Calculated properties

ordered Sc₀.₅In₀.₅N [R3̄m] (+1.5% [0001] uniaxial strain, lateral dimensions fixed) was studied in GW (G₀W₀@PBE), where its calculated smallest direct gap equals 2.838 eV.

TiAsCl [P3m1] (ε_biax = +1% in the (0001) plane) was studied in DFT (LDA), where its volume equals 19.8 Å³/atom.

GaBNP [P3m1] (at 2 GPa) was studied in rev-vdW-DF2, where its density of states within about 0.2 eV of the Fermi level equals 0.163 states/eV per atom and its mean Fermi velocity equals 11.69 10⁵ m/s.

Within DFT-PBEsol, Cr₂Hg₄As₃I₃ [Pm] (FM) is found to have a volume of 30.1 Å³/atom.

Measurements on Ag2CO3 (P21/m) find a volume of 12.57 Å³/atom (diffraction). Ag₂CO₃ [P2₁/m] was studied in WC, where its volume equals 12.1 Å³/atom.

B11 AgTi [P4/nmm] was studied in DFT-r2SCAN (remark: doubtful), where its mean Fermi velocity equals 4.159 10⁵ m/s.

ordered Sn₀.₅Si₀.₅S₂ [I4̄] was studied in mBJ, where its calculated band gap equals 2.95 eV.

Within DFT-PBE, the strontium manganese silicide Sr₂MnSi₃ [Pnnm] is found to have a net magnetic moment of 0.00 μB/atom.

ordered Sn₀.₇₅Si₀.₂₅O₂ [Pmmm] was studied in DFT-PBEsol, where its density equals 6.353 g/cm³, its mean distance to the nearest neighbour equals 1.949 Å, its lattice constant a equals 3.097 Å, its lattice constant b equals 6.520 Å, its lattice constant c equals 6.631 Å and its mean distance from the Si site to its 6 nearest neighbours equals 1.903 Å.

the Au-Ag-In compound AuAg₃In₄ [P3m1] was studied in CHGNet 0.3.0 (machine-learned potential), where its volume equals 22.4 Å³/atom.

BaSrZr2O6 [Pmm2] (-0.75% biaxial strain in the (001) plane) was studied in HSEsol, where its calculated smallest direct gap equals 5.105 eV.

the Ni-Bi compound Ni₃Bi₄ [C2/m] (ε_biax = +2% in the (001) plane) was studied in DFT-PBE, where its density of states within about 0.2 eV of the Fermi level equals 0.524 states/eV per atom, its energy relative to the unstrained cell equals 4.934 meV/atom and its mean in-plane stress, positive in tension equals 1.777 GPa.